La2 Lu1 O6 Y1 [R3], neutral Y-on-La antisite (site 1 of 2), simulation box of 30 atoms; DFT (PBEsol); calculated widest gap near the Fermi level 3.838 eV; calculated gap between filled and empty levels 3.838 eV
Lu1 O8 Ta2 Y1 [C2], F atom occupying an O lattice site (site 4 of 4), 12.5% F doping; PBE0@PBE; calculated widest gap near the Fermi level 4.371 eV; calculated gap between filled and empty levels 2.035 eV; net spin moment of the cell 1 μB; largest spin moment on one atom 0.504 μB
Li1 Nb3 O8 [P1]; hybrid DFT (HSE06); calculated widest gap near the Fermi level 3.837 eV; calculated gap between filled and empty levels 3.837 eV [observed: Li1 Nb3 O8 (P21/c): band gap 3.89 eV (powder, optical absorption edge)]
ScOF [Fddd], Ti substituting for Sc, 1 in 8; AK13; calculated widest gap near the Fermi level 3.331 eV; calculated gap between filled and empty levels 1.285 eV
BaGa4O7 [Pmn21]; evGW0@r2SCAN; calculated widest gap near the Fermi level 5.267 eV; calculated gap between filled and empty levels 5.267 eV
Ga1 N8 Sc1 Y6 [R-3m], Si atom occupying a N lattice site (site 2 of 4), substitution level 1/24; hybrid DFT (HSE06) (remark: doubtful: a hybrid seldom loses a moment, so this one has probably kept a false state from its start); calculated widest gap near the Fermi level 0.448 eV; calculated gap between filled and empty levels 0.000 eV; net spin moment of the cell 0.000 μB; largest spin moment on one atom 0.000 μB
Ag2Cr2O7 [P-1], Mo substituting for Cr (site 1 of 2), 1 in 8; DD-r2SCANH+SOC (remark: doubtful: the cells may differ in a second way, such as a distortion that only some of them made, so their differences needn't come from the stated change); calculated widest gap near the Fermi level 2.571 eV; calculated gap between filled and empty levels 2.571 eV
Ag1 Cd1 K1 S2 [P2/c]; hybrid DFT (HSE06); calculated widest gap near the Fermi level 2.865 eV; calculated gap between filled and empty levels 2.865 eV [observed: Ag1 Cd1 K1 S2 (alloy, P-3m1): band gap 1.92 eV (diffuse reflectance)]
Cs2 O3 Sn2 [R-3m]; hybrid DFT (HSE06); calculated widest gap near the Fermi level 1.731 eV; calculated gap between filled and empty levels 1.731 eV
Mg1 Te1 [R3m], Cl atom occupying a Te lattice site (site 3 of 3), substitution level 1/12; RS-DDH; calculated widest gap near the Fermi level 2.367 eV; calculated gap between filled and empty levels 0.000 eV [observed: undoped Mg1 Te1 (phase not stated): band gap 3.49 eV]
H5 K3 Pd1 [P4/mbm], neutral Pd vacancy, simulation box of 36 atoms; r2SCAN0; calculated widest gap near the Fermi level 3.449 eV; calculated gap between filled and empty levels 1.135 eV
chalcopyrite MgSiP2 [I-42d], Ir atom occupying a Si lattice site, substitution level 1/10; DFT (PBEsol); calculated widest gap near the Fermi level 0.358 eV; calculated gap between filled and empty levels 0.000 eV [observed: undoped MgSiP2 (chalcopyrite, I-42d): band gap 2.03 eV (298 K, pseudodirect, E perpendicular to c, photoconductivity)]
Cd3 Se7 Zn4 [R3], Cu atom occupying a Cd lattice site, substitution level 1/6; r2SCAN+D4 (remark: doubtful: the moment doesn't fit the electron count, so bands are partly filled on this k-mesh); calculated widest gap near the Fermi level 1.173 eV; calculated gap between filled and empty levels 0.000 eV
Al3 Ga3 P5 Sb1 [Cm], Mg atom occupying an Al lattice site (site 1 of 3), substitution level 1/9; MS2; calculated widest gap near the Fermi level 0.873 eV; calculated gap between filled and empty levels 0.000 eV
O6 Ru1 Sc1 Sr2 [R-3], neutral Li interstitial defect, simulation box of 30 atoms; r2SCAN-L (remark: not the ground state); calculated widest gap near the Fermi level 1.239 eV; calculated gap between filled and empty levels 0.000 eV
La3 O7 Sb1 [Cmcm]; hybrid DFT (HSE06); calculated widest gap near the Fermi level 4.709 eV; calculated gap between filled and empty levels 4.709 eV